Computed values

At the r²SCAN level, SrVO3 (P21/m) shows a mean atomic volume of 15.1 Å^3/atom. Measurements on SrVO3 (Pm-3m) find a volume of 11.32 Å³/atom (diffraction).
According to PBEsol, InCoS2 (R-3m, #166) (using the AuCoS2 cell parameters) has an average nearest-neighbor distance of 2.226 Å and a ⟨d⟩ from the In site to its 2 NNs of 2.397 Å.
At the rVV10 level, C6H3F3 (C2/c, #15) (under 2 GPa) (remark: doubtful) shows a directional harmonic mean hole mass ⟨1/mh*⟩⁻¹ of 3.194 m_0.
At the AM05 level, orthorhombic indium vanadate (remark: doubtful) shows a directional harmonic mean hole mass ⟨1/mh*⟩⁻¹ of 1.992 m_0.
According to PBEsol+SOC, zinc-blende manganese telluride (+0.75% isotropic strain within the (111) plane) has a N(E) within ~0.2 eV of EF of 0.608 states/eV per atom, a max. atomic spin moment ms of 4.264 μ_B and a maximum absolute local orbital moment of 0.030 μ_B. When unstrained MnTe (NiAs type, P63/mmc) is measured, the ordered moment is 5 μB (for Mn).
At the r²SCAN level, PbHgSe2 (P3m1, #156) shows a formation energy per atom of -0.42 eV atom⁻¹.
According to HSE06+D3, C12H4P2Se2 (P-1, #2) (under 4 GPa) has a distance from C to its farthest first-shell neighbor of 1.544 Å and a dilatation ΔV/V of -22.21 %.
At the HSE06 level, RbMgCuTe2 (I-4m2, #119) (+1% strain applied along the [110] axis) shows a unit cell dimension a of 4.446 Å, a c lattice constant of 15.47 Å, a density of 4.653 g/cm³, an average nearest-neighbor distance of 2.977 Å, a minimum first-shell coordination distance d_min of Mg of 2.763 Å and a distance from Mg to its farthest first-shell neighbor of 3.168 Å.
At the LDA level, Pd2PtGa2 (C2, #5) shows a N(E) within ~0.2 eV of EF of 0.201 states/eV per atom.
According to MS2, Cs2AuH5 (I4mm, #107) (-2% isotropic strain within the (001) plane) has an electron band mass of 0.75 m_0.
At the optB88-vdW level, NiPbCl6 (R-3, #148) shows a mean atomic volume of 24.2 Å^3/atom.
At the r²SCAN level, ordered Hf0.25Ti0.75O2 (C2/m, #12) shows a mean atomic volume of 10.9 Å^3/atom.